crystal & space group & case & functional & remark & result & measured \\
\hline
Al4GaP4Sb & Cm & - & DFT (PBE) & - & calculated band gap E_g 0.69 eV & - \\
Tl2Ga2SeTe2S & Pm & - & hybrid DFT (HSE06) & - & calculated band gap E_g 0.79 eV & - \\
NbMo3CN3 & P3m1 & Se_N center (site 2 of 3), substituted fraction x = 1/12 & DFT (PBEsol) & - & lattice parameter along the a axis 2.918 Å; c 11.50 Å; mean distance between the dopant and its 6 nearest neighbours 2.391 Å; per-atom volume change ΔV/V_0 4.244 % & - \\
CoNi & R-3m & (10-10) surface, d_slab = 4.9 Å & PET-OMat-S (machine-learned potential) & - & surface energy γ 2.41 J m-2 & - \\
YSc2N3 & P2/m & O_N center (site 4 of 4), substituted fraction x = 1/12 & r2SCAN+rVV10 & doubtful: it includes the strain energy of another functional's geometry & ΔE_sub -3.00 eV & - \\
monteponite (cadmium monoxide) & - & - & DFT (PBE) & - & ΔH_f -0.99 eV per atom & formation enthalpy = -257 kJ/mol, or -1.33 eV/atom (rock salt, 298.15 K, dissolution calorimetry in 37% HCl) \\
Ge5STe4 & Cm & - & PET-OMat-S (machine-learned potential) & - & lowest ω_opt(Γ) (< 0 if imaginary) 39.01 1/cm & - \\
NbSSe & - & neutral Vac_S center in a sheet, cell size N_atoms = 36 & DFT (PBEsol) & - & out-of-plane distance between the outermost atoms 3.288 Å; average outward displacement of the defect's nearest neighbors 0.243 Å; displacement d_max of the most displaced host atom 0.601 Å & - \\
hafnium zirconate & P-4m2 & neutral Vac_O center (next to 2 Zr), vs. pure elements, 24 atoms/cell & AM05 & doubtful: it includes the strain energy of another functional's geometry & energy of formation 5.95 eV & - \\
Ga3AlIn2Sb6 & Cm & - & r2SCAN+rVV10 & doubtful: the cells may differ in a second way, such as a distortion that only some of them made, so their differences needn't come from the stated change & density of states within about 0.4 eV of the Fermi energy 0.379 states/eV per atom & - \\
Hf2RuNi & P4/mmm & (110) surface, d_slab = 9.1 Å & DFT (PBEsol) & - & density of states within about 0.2 eV of the Fermi energy 0.827 states/eV per atom & - \\
Tl2CdSnTe4 & I-42m & (100) surface, d_slab = 8.7 Å & r2SCAN+rVV10 & - & EA 4.32 eV & - \\